{"compound": "RbScO₂", "space_group": "P6₃/mmc", "method": "hybrid DFT (HSE06)", "calculated band gap [eV]": 5.10}
{"compound": "Li₂CaO", "space_group": "P3m1", "system": "spin-paired calculation", "method": "DFT (r2SCAN)", "calculated band gap [eV]": 0.00}
{"compound": "Cs6BeBi2Te", "space_group": "R-3m", "method": "hybrid DFT (HSE06)", "calculated band gap [eV]": 1.39}
{"compound": "Cs₄BaSr₃As₄O₁₂", "space_group": "P1", "method": "DD-r2SCANH with spin-orbit coupling", "calculated band gap [eV]": 6.26}
{"compound": "YNb₃O₆", "space_group": "R32", "method": "hybrid DFT (HSE06)", "calculated band gap [eV]": 2.08}
{"compound": "KMgBr₃", "space_group": "Pnma", "method": "hybrid DFT (HSE06)", "calculated band gap [eV]": 5.23}
{"compound": "stannite Cu₂ZnSnSe₄", "method": "hybrid DFT (HSE06)", "calculated band gap [eV]": 0.69, "measured": "Cu2ZnSnSe4 (I-4): band gap 1.0 eV"}
{"compound": "Sm₂B₄O₉", "space_group": "P-1", "method": "an optimally tuned hybrid", "remark": "4f levels left out", "calculated band gap [eV]": 8.52}
{"compound": "SrTa2O6", "space_group": "P-31m", "method": "hybrid DFT (HSE06)", "calculated band gap [eV]": 6.10, "measured": "SrTa2O6 (phase not stated): band gap 4.4 eV (powder)"}
{"compound": "Sc₃HfTc₂Al₂", "space_group": "Pn-3m", "method": "DFT (r2SCAN)", "calculated band gap [eV]": 0.00}
{"compound": "chalcopyrite InGaSb₂", "method": "r2SCAN+rVV10", "calculated band gap [eV]": 0.28, "measured": "Ga0.5In0.5Sb (alloy, F-43m): band gap 0.43 eV"}
{"compound": "Li₂MgMn₃GeAs₂", "space_group": "P4/nmm", "method": "DFT (r2SCAN)", "calculated band gap [eV]": 0.00}